First-principles data

Task: estimate the r²SCAN result for BaZnSn in Cmcm, No. 63.
Answer: volume 31.7 Å3/atom
In experiments on BaZnSn (P63/mmc), the volume is 31.37 Å³/atom (diffraction).

Q: What does r²SCAN give for BPO$_4$ in F-43m, No. 216?
A: The volume is 13.3 Å3/atom.
In the lab, BPO4 (P3121) shows a volume of 9.48 Å³/atom (diffraction).

Q: What does r²SCAN give for HgZnO$_2$ in I-42d, No. 122?
A: The volume is 14.4 Å3/atom.

Task: estimate the PBEsol result for BeAgAuSiS4 in I-4.
Answer: ΔH$_f$ -0.50 eV atom⁻¹

Task: estimate the r²SCAN result for GaAlNAs in R3m, No. 160.
Answer: c-axis resistivity scaling figure of merit (ρ$_{0λ}$) 111.4 10⁻¹⁶ Ω m²

Q: What does PBEsol give for K$_3$CuO$_2$ in Ibam, No. 72?
A: The electron effective mass is 0.75 m₀.

Q: What does PBEsol give for Au5In in R32?
A: The mean density of states in a window of roughly ±0.2 eV centred on E$_F$ is 0.305 states/eV per atom, the direction-averaged ω$_p$ is 7.503 eV, the ab-plane unscreened plasma frequency is 7.381 eV, the intraband plasma energy for polarisation parallel to the c axis is 7.740 eV, the directionally averaged resistivity–mean free path product is 10.31 10⁻¹⁶ Ω m² and the resistivity–mean free path product in the basal plane is 10.52 10⁻¹⁶ Ω m².

Q: What does PBEsol give for Ta$_2$CSn in R-3m, No. 166?
A: The ΔH$_f$ is -0.40 eV atom⁻¹.

Q: What does HSE06 give for Be$_3$CdZn$_3$S$_7$ in R3m, No. 160?
A: The calculated lowest direct bandgap is 2.994 eV.

Task: estimate the HISS result for Pd4Pt2Ge3 in Amm2.
Answer: calculated band gap 0.00 eV

Q: What does rigid-ion Morse (force field) give for LiCuAl$_2$O$_4$ in R-3m, No. 166 (periodic 1/1 multilayer)?
A: The volume is 9.9 Å3/atom.

Q: What does PET-OMat-S (machine-learned potential) give for Au in Fm-3m (+0.75% uniaxial strain along [111])?
A: The volume is 17.9 Å3/atom.
In the lab, unstrained Au (Fm-3m) shows a volume of 16.96 Å³/atom (diffraction).